DFT results

Co2O7P2 (P2_1/c, #14) / r²SCAN+rVV10 (remark: not the ground state) / volume 11 Å³ per atom; vs observed: volume 10.99 Å³/atom (173 K, diffraction)
CoFe7 (P-6m2, #187), (11-20) slab, 6.1 Å film / r2SCAN (remark: doubtful: this method may have relaxed the cell to another structure than the given one) / surface energy -0.7 J/m²
Cs3RbPd2H8 (P-4) / SevenNet-l3i5 (machine-learned potential) / formation energy -0.3 eV per atom
Al2Au2Y (I4/mmm, #139), neutral aluminum vacancy (V_{Al}), 25-atom cell, from the pure elements / r2SCAN / formation energy 1.8 eV
Cd5Se8Zn3 (P3m1, #156), neutral zinc self-interstitial (Zn_{i}), 48-atom cell, from the pure elements / PBEsol / formation energy 1.7 eV
GaSi2Y2, thin (100)-oriented layer, about 8 Å thick (on the ordered crystal's own axes), with Lu for the outermost Y / PBEsol / work function 3.9 eV
Cu2S4SiZn (Pmn2_1, #31), cadmium on the silicon site (Cd_{Si}), 1 in 4 / PET-MAD-S 1.6 (machine-learned potential) / substitution energy 1.5 eV
Au4HfSc (P4/mmm, #123), (110) slab, 9.9 Å film / HSE06 (remark: doubtful: it includes the strain energy of another functional's geometry) / surface energy 1.3 J/m²